When Al2 Ba3 In2 [Immm, orthorhombic] is calculated with rVV10, the N(E) within ~0.2 eV of EF is 1.091 states/eV per atom.
When Al6 As1 N5 [P3m1, trigonal] is calculated with PET-OMat-S (machine-learned potential), the minimum optical phonon frequency ω_min at the Γ point (imaginary modes negative) is 23.86 cm⁻¹.
When C2 Si1 W1 [P3m1, trigonal] (+1.5% shear strain between [11-20] and [1-100]) is calculated with PW91, the calculated band gap Eg is 0.00 eV.
We ran GGA-PBE on Cs2AgInCl6 double perovskite [Fm-3m] (+4.5% biaxial strain in the (001) plane) and found that its electron effective mass m* is 0.39 m_e.
We ran rigid-ion Morse (force field) on Mg4 O7 Zn3 [R3m, rhombohedral] and found that its mean atomic volume is 9.3 Å³/atom.
We ran r²SCAN+rVV10 on SiGe5C2 [P3m1] and found that its mass density is 4.768 g/cc, its average nearest-neighbor distance ⟨dNN⟩ is 2.163 Å, its lattice constant a is 3.721 Å, its lattice parameter c is 12.06 Å and its mean distance d_avg of the 4 nearest atoms from the Si site is 2.342 Å.
We ran PET-OMat-S (machine-learned potential) on Bi1 K2 Sb1 Te4 [C2/m, monoclinic] and found that its minimum optical phonon frequency ω_min at the Γ point (imaginary modes negative) is 42.56 cm⁻¹.
We ran GGA-PBEsol on Ge1 Hf2 O8 Si1 [I-4, tetragonal] (-1.2% biaxial strain in the (110) plane) (remark: doubtful) and found that its electron effective mass m* is 1.28 m_e.
When O8 Si3 Ti1 [R3m, rhombohedral] (+2.25% shear strain between [0001] and [1-100]) is calculated with DFT-LDA (remark: doubtful: the differences between the cells may be largely numerical noise or rounding), the harmonic mean of the directional hole effective masses is 1.450 m_e.
When Ta3 W4 [R3, rhombohedral] is calculated with EAM (force field), the mean atomic volume is 16.7 Å³/atom.
When Mo1 O6 W1 [P4cc, tetragonal] (-2% biaxial strain in the (110) plane) is calculated with GGA-PBEsol (remark: doubtful), the harmonic mean of the directional hole effective masses is 1.791 m_e.
We ran HSE06@PBE on Au1 O2 Rb1 [Cmcm, orthorhombic] (on the lattice of CsAuO2) and found that its calculated band gap Eg is 3.34 eV.
When Cd2 S1 Se1 [P-4m2, tetragonal] (+2.4% shear strain between [100] and [001]) is calculated with Stillinger-Weber (force field) (remark: without LO-TO splitting), the highest-frequency Γ mode without LO–TO splitting is 368 cm⁻¹.
We ran SevenNet-0 (machine-learned potential) on Al2 Ni1 Rh1 [P4/mmm, tetragonal] (remark: without LO-TO splitting) and found that its highest-frequency Γ mode without LO–TO splitting is 372 cm⁻¹.
When La1 O3 Sc1 [P3m1, trigonal] is calculated with rSCAN, the mean atomic volume is 13.8 Å³/atom. When La1 O3 Sc1 (Pnma) is measured, the volume is 13.31 Å³/atom (diffraction).
We ran GGA-PBEsol on Hf2 O8 Ti1 Zr1 [Pmm2, orthorhombic] and found that its mean atomic volume is 10.6 Å³/atom.